DFT results

GGA-PBEsol predicts that Cr1 Mo1 V8 (C2/m, monoclinic) has a density of states within about 0.2 eV of the Fermi level of 1.364 states/eV per atom, a shear modulus (Hill average) of 44.46 GPa, a Young's modulus (Hill average) of 124.7 GPa, a Poisson's ratio (Hill average) of 0.402, a longitudinal speed of sound in a polycrystal of 6.179 km/s and a transverse speed of sound in a polycrystal of 2.499 km/s. WC gives As1 Ca1 Fe1 P1 Rh1 (Imm2, orthorhombic) (+2.25% shear deformation between [010] and [001]) a density of states within about 0.2 eV of the Fermi level of 0.459 states/eV per atom. DFT-LDA gives HfSnS2Te2 (P-3m1) (+1% biaxial strain in the (0001) plane) a density of states within about 0.2 eV of the Fermi level of 0.197 states/eV per atom. GGA-PBEsol predicts that Ga1 Ni1 Pd1 Rh1 (F-43m, cubic) ((001)-plane biaxial strain: +2%) has a density of states within about 0.2 eV of the Fermi level of 1.119 states/eV per atom, a mean Fermi velocity of 1.734 10⁵ m/s, a spin polarisation near the Fermi level of -62.76 %, a largest spin moment on one atom of 0.557 μB, a magnetocrystalline anisotropy (positive for an easy axis) of -0.024 meV/atom and a magnetocrystalline anisotropy per volume (positive for an easy axis) of -0.291 MJ/m³. HSE predicts that Ba1 Bi2 (P2_1/m, monoclinic) has a density of states within about 0.2 eV of the Fermi level of 0.093 states/eV per atom. mBEEF predicts that Mo1 Pd3 Si5 (P3m1, trigonal) has a density of states within about 0.2 eV of the Fermi level of 0.412 states/eV per atom. HISS predicts that Cu2 Mn1 Pt1 (P4/mmm, tetragonal) (at a pressure of 2.5 GPa) has a density of states within about 0.2 eV of the Fermi level of 0.150 states/eV per atom, a spin polarisation near the Fermi level of -2.97 % and a largest spin moment on one atom of 4.410 μB. WC gives Ru4PtGa5 (P4/mmm) a density of states within about 0.2 eV of the Fermi level of 0.700 states/eV per atom. rVV10 gives NbSn2Se2S4 (C2/m) (-1.5% biaxial strain in the (001) plane) a density of states within about 0.2 eV of the Fermi level of 0.300 states/eV per atom, an energy relative to the unstrained cell of 3.149 meV/atom and a mean in-plane stress, positive in tension of -1.465 GPa. WC gives Hf3 N4 Zr2 (C2/m, monoclinic) ((001)-plane biaxial strain: +2.4%) a density of states within about 0.2 eV of the Fermi level of 0.427 states/eV per atom. GGA-PBEsol gives Ca1 Ni1 Sn1 (P4/nmm, tetragonal) (uniaxial strain ∥ [001]: +2%, transverse dimensions constant) a density of states within about 0.2 eV of the Fermi level of 0.731 states/eV per atom, an energy relative to the unstrained cell of 2.258 meV/atom and a uniaxial stress, positive in tension of 1.722 GPa. AM05 predicts that Mg2PdAl (P63/mmc) has a density of states within about 0.2 eV of the Fermi level of 0.306 states/eV per atom. SCAN gives Cu1 Ni1 Ru1 (Imm2, orthorhombic) (at a pressure of 10 GPa) a density of states within about 0.2 eV of the Fermi level of 1.273 states/eV per atom and a mean Fermi velocity of 2.294 10⁵ m/s. HSE gives purple gold (AuAl2) a density of states within about 0.2 eV of the Fermi level of 0.258 states/eV per atom and a mean Fermi velocity of 12.89 10⁵ m/s. mBEEF gives CrB-type vanadium monoboride (-3% [010] uniaxial strain) a density of states within about 0.2 eV of the Fermi level of 0.272 states/eV per atom, a mean Fermi velocity of 3.864 10⁵ m/s, an energy relative to the unstrained cell of 17.81 meV/atom and a uniaxial stress, positive in tension of -22.07 GPa. DFT-LDA gives Ge3 Mg4 Sr1 (P4/mmm, tetragonal) a density of states within about 0.2 eV of the Fermi level of 0.191 states/eV per atom. GGA-PBEsol predicts that Al1 Fe2 Ti1 (P4/mmm, tetragonal) has a density of states within about 0.2 eV of the Fermi level of 1.129 states/eV per atom, a mean Fermi velocity of 1.948 10⁵ m/s, a spin polarisation near the Fermi level of -49.35 % and a largest spin moment on one atom of 0.350 μB. DFT-LDA gives Sc4AgNi2Cd (R-3m) a density of states within about 0.2 eV of the Fermi level of 0.768 states/eV per atom. AM05 gives triniobium aluminide (P4/mmm, tetragonal) a density of states within about 0.2 eV of the Fermi level of 0.692 states/eV per atom. r²SCAN gives Fe1 Se3 U1 (Cmcm, orthorhombic) a density of states within about 0.2 eV of the Fermi level of 0.629 states/eV per atom, a spin polarisation near the Fermi level of 71.42 % and a largest spin moment on one atom of 2.218 μB. r²SCAN gives Ni8 W1 (I4/mmm, tetragonal) (-1.2% [100] uniaxial strain) a density of states within about 0.2 eV of the Fermi level of 1.180 states/eV per atom, an energy relative to the unstrained cell of 1.365 meV/atom and a uniaxial stress, positive in tension of -3.549 GPa. vdW-DF-C09 predicts that Cr1 Cu2 Pd1 (Fm-3m, cubic) (remark: not the ground state) has a density of states within about 0.2 eV of the Fermi level of 0.943 states/eV per atom, a mean Fermi velocity of 2.739 10⁵ m/s, a spin polarisation near the Fermi level of 51.29 % and a largest spin moment on one atom of 3.499 μB. SOGGA predicts that Y4CuAg2In (R-3m) (on the lattice of La4CuAg2In) has a density of states within about 0.2 eV of the Fermi level of 0.851 states/eV per atom. SCAN+rVV10 gives B4 Ta3 (Immm, orthorhombic) a density of states within about 0.2 eV of the Fermi level of 0.253 states/eV per atom. GGA-PBEsol predicts that Co3 Mn1 (P6_3/mmc, hexagonal) (at the lattice parameters of WCo3) (remark: doubtful) has a density of states within about 0.2 eV of the Fermi level of 1.398 states/eV per atom, a spin polarisation near the Fermi level of -57.83 % and a largest spin moment on one atom of 2.687 μB. In experiments on unstrained Co0.75Mn0.25 (alloy, Fm-3m), the ordered moment is 0.6 μB (for Co, average moment). WC gives Ag1 In3 Ni1 Rh1 (Amm2, orthorhombic) ((001)-plane biaxial strain: +2%) a density of states within about 0.2 eV of the Fermi level of 0.467 states/eV per atom. r2SCAN-L gives Cd1 Cu2 Y2 (P4/mbm, tetragonal) a density of states within about 0.2 eV of the Fermi level of 0.901 states/eV per atom. HSE03 gives Al3 Ni2 Rh1 (P3m1, trigonal) a density of states within about 0.2 eV of the Fermi level of 0.371 states/eV per atom. r²SCAN gives C1 Hf1 Nb1 Sn1 (P-3m1, trigonal) a density of states within about 0.2 eV of the Fermi level of 0.337 states/eV per atom. HISS predicts that Mn1 Ni1 Y1 (Pmma, orthorhombic) has a density of states within about 0.2 eV of the Fermi level of 0.427 states/eV per atom. N12 predicts that Hg1 Pb1 Te4 Zn2 (C2/m, monoclinic) has a density of states within about 0.2 eV of the Fermi level of 0.374 states/eV per atom. r²SCAN predicts that Co1 Pd1 Pt1 Ru1 (Pmmm, orthorhombic) (at the lattice parameters of FeCoPtPd) has a density of states within about 0.2 eV of the Fermi level of 0.913 states/eV per atom, a mean Fermi velocity of 3.663 10⁵ m/s, a spin polarisation near the Fermi level of -22.92 % and a largest spin moment on one atom of 2.128 μB.